Simulation summary

Compound & Symmetry & System & experimental value & Functional & Remark & Result \\
\hline
Co4Zr3Ti & Pmmm & - & - & MACE-MPA-0 (machine-learned potential) & - & lowest optical phonon at the zone centre (negative if imaginary) -26.61 cm⁻¹ \\
In4Al2Sr3 & C2/m & - & - & r2SCAN & - & lowest optical phonon at the zone centre (negative if imaginary) 45.96 cm⁻¹ \\
ZnCo2Fe & Fm-3m & - & - & HISS & - & density of states within about 0.2 eV of the Fermi level 0.362 states/eV per atom; spin polarisation near the Fermi level -38.41 %; shear modulus (Hill average) 76.15 GPa; Young's modulus (Hill average) 189.2 GPa; elastic constant C11 181.7 GPa; elastic constant C12 92.60 GPa \\
InNiIrMg & F-43m & - & - & LDA & - & density of states within about 0.2 eV of the Fermi level 0.459 states/eV per atom; mean Fermi velocity 5.259 10⁵ m/s \\
Co2WNb3Si4 & C2 & - & - & r2SCAN & - & energy of formation -0.58 eV/atom \\
Sn5SiN8 & R-3m & using the Sn5GeN8 cell parameters & - & PBEsol & doubtful: the gap is so narrow that the bands may be inverted & mean electron mass 0.11 m_e \\
SnSr3S & Pm-3m & - & - & r2SCAN & - & bulk modulus 35 GPa \\
tetragonal bismuth oxide iodide & P4/nmm & - & - & rVV10 & - & mean electron mass 0.25 m_e \\
Ag2RuO5 & I4mm & - & - & rev-vdW-DF2 & - & volume 15.1 Å³/atom \\
V2PdAg & P4/mmm & - & - & LDA & - & calculated band gap 0.00 eV \\
FeP & I4/mmm & - & FeP (Pna21): volume 11.65 Å³/atom (diffraction) & rMS-RPBEl & - & volume 13.2 Å³/atom \\
Pd4Cu3Ge & I4/mmm & - & - & MACE-MPA-0 (machine-learned potential) & - & volume 14.0 Å³/atom \\
Co2PdNi3 & P2/m & - & - & MACE-MPA-0 (machine-learned potential) & without LO-TO splitting & top optical phonon 273 cm-1 \\
MnPd4Pt & C2/m & - & - & HSE06 & - & net moment 0.13 μB/atom \\
AlCuSSe & P1 & ordered P1 structure with 58% unlike-atom pairs & - & SevenNet-l3i5+D3(BJ) (machine-learned potential) & - & volume 19.6 Å³/atom \\
CuMnSc2Ge4 & Amm2 & - & - & r2SCAN & - & net moment 0.28 μB/atom \\
Al2Co3 & R-3m & uniaxial strain ε = +1.6% along [0001] & - & r2SCAN & - & net moment 0.69 μB/atom \\
TaAsP & P2/c & ε = +1.6% along [010], all other strain components zero & - & HSE06 & - & calculated band gap 0.00 eV \\
Sc2CoAs & Amm2 & - & - & HSE06 & - & shear modulus (Hill average) 72.50 GPa; Young's modulus (Hill average) 179.2 GPa; Poisson's ratio (Hill average) 0.236; longitudinal speed of sound in a polycrystal 6.237 km/s; transverse speed of sound in a polycrystal 3.665 km/s; elastic Debye temperature 468.5 K \\
Tl2H4AsPO8 & C2 & - & - & r2SCAN & - & density 4.919 g/cm³; mean distance to the nearest neighbour 1.445 Å; lattice constant a 10.76 Å; lattice constant b 7.387 Å; lattice constant c 7.681 Å; β of the conventional cell 134.3 ° \\
CoAu3 & Pm-3m & on the lattice of CoPt3 & - & r2SCAN+rVV10 & doubtful & spin polarisation near the Fermi level -31.29 % \\
In5CuSe6S2 & R3m & - & - & PBEsol & - & volume 24.2 Å³/atom \\
AIS & P-4m2 & - & - & r2SCAN & - & energy relative to the Pmn21 order -72.32 meV/atom \\
Bi2Zr3Sb & Cmcm & uniaxial strain ε = -3% along [010] & - & HSE06 & doubtful & energy relative to the unstrained cell 13.02 meV/atom \\